* Sn$_{3}$GeSi$_{6}$ [R3m]: HSE06 formation enthalpy 0.15 eV/atom
* VOCl$_{2}$Br [C2/m], using the TaOCl$_{2}$Br cell parameters: r2SCAN+D3(BJ) mean nearest-neighbour (NN) spacing 2.143 Å, average of the 2 shortest interatomic distances from the V site 1.902 Å
* L12 Ni$_{3}$Fe, under biaxial strain of +1.2% in the (001) plane: MACE-MPA-0 (machine-learned potential) average volume per atom 11.3 Å³ per atom [experiment: unstrained Ni3Fe (Pm-3m): volume = 11.14 Å³/atom (diffraction)]
* ZnPd$_{2}$Cu [Fm$\bar{3}$m], under biaxial strain of +1.6% in the (110) plane: CHGNet 0.3.0 (machine-learned potential) (remark: without LO-TO splitting) highest-frequency Γ mode without LO–TO splitting 162 cm⁻¹
* YZn$_{3}$Al$_{4}$ [P4/mmm]: HSE06 formation enthalpy -0.23 eV/atom
* chalcopyrite CdSnSb$_{2}$, +2.4% (100) biaxial strain, out-of-plane dimension fixed: PET-MAD-S 1.6+D3(BJ) (machine-learned potential) (remark: without LO-TO splitting) highest-frequency Γ mode without LO–TO splitting 176 cm⁻¹
* ThSiSe [I4/mmm]: PET-MAD-S 1.6 (machine-learned potential) average volume per atom 23.8 Å³ per atom
* Ti2TaBi [P4/mmm]: LDA density of states N(E) averaged over approximately E$_{F}$ ± 0.2 eV 0.723 states/eV per atom, mean carrier speed at the Fermi energy 3.495 10⁵ m/s
* Sn2GeSiO8 [Cmmm]: r2SCAN harmonic mean of the directional hole effective masses 1.398 m0
* HfV$_{2}$Al$_{4}$ [I4/mmm]: PET-OMat-S (machine-learned potential) average volume per atom 15.8 Å³ per atom
* CoSi$_{2}$ [I4/mcm], at 6 gigapascals: GFN1-xTB (tight binding) frequency of the lowest Γ-point optical mode (negative values denote imaginary frequencies) 87.93 cm⁻¹
* double perovskite K$_{2}$LiAlH$_{6}$: PBEsol frequency of the lowest Γ-point optical mode (negative values denote imaginary frequencies) 154.1 cm⁻¹, average ε$_{∞}$ 3.688, n$_{avg}$ (long-wavelength limit, mean over directions) 1.920, n$_{e}$ − n$_{o}$ 0.000